## As2Te3, neutral Te vacancy (site 2 of 2) in a sheet, simulation box of 30 atoms
DFT (LDA) results
E_vac − E_CBM: 3.95 eV

## GaN, (10-10) film, about 14 Å thick, with B for the outermost Ga
PBE+D3 results
E_vac − E_CBM: 3.92 eV

## AuAlSe2 (Pmn21), sheet, 4 layers
DFT (LDA) results
E_vac − E_CBM: 4.53 eV

## hexagonal WS2 (#194), two-dimensional (2D) nanosheet, 2-layer
MS2 results
E_vac − E_CBM: 3.95 eV
measured: WS2 (R3m): electron affinity = 3.62 eV (film, 1 layer, inverse photoemission with UPS)

## hexagonal diamond Si, (11-20) face, H-passivated thin film, t = 5.7 Å
PW91 results
E_vac − E_CBM: 3.05 eV

## monoclinic Cd2Pb3Te5 (#12), (100) face, 19.2-Å-thick slab
DFT-PBEsol results
E_vac − E_CBM: 4.47 eV

## rhombohedral GeSnSTe (#160), (11-20) face, 8.3-Å-thick slab
DFT (LDA) results
E_vac − E_CBM: 4.21 eV

## rhombohedral ordered Sn0.5Ge0.25Si0.25 (#160), (11-20) face, H-passivated thin film, t = 6.4 Å
DFT-PBEsol results
E_vac − E_CBM: 3.68 eV

## WMoS3Se (Cm), sheet, 1 layer
DFT (LDA) results
remark: doubtful
E_vac − E_CBM: 3.86 eV

## Cd5S3SeTe (R3m), (11-20) surface, 8.5 Å film
DFT-PBEsol results
E_vac − E_CBM: 4.26 eV

## Janus PtSSe, two-dimensional (2D) nanosheet, number of layers: 1
rev-vdW-DF2 results
remark: doubtful
E_vac − E_CBM: 4.18 eV

## rhombohedral B2NP (#160), (11-20) face, 8.7-Å-thick slab
DFT-HSE06 results
E_vac − E_CBM: 4.16 eV

## ZrO2, film with its surfaces parallel to the (100) planes, thickness t ≈ 7 Å
DFT-r2SCAN results
E_vac − E_CBM: 2.16 eV

## monoclinic NbYO4 (#4), (100) face, 10.2-Å-thick slab
HSE03 results
E_vac − E_CBM: 3.79 eV

## PbCdSSe (R3m), (11-20) surface, 4.2 Å film
DFT-PBE results
E_vac − E_CBM: 3.47 eV

## SnZrTiS6, two-dimensional (2D) nanosheet
DFT-r2SCAN results
E_vac − E_CBM: 5.61 eV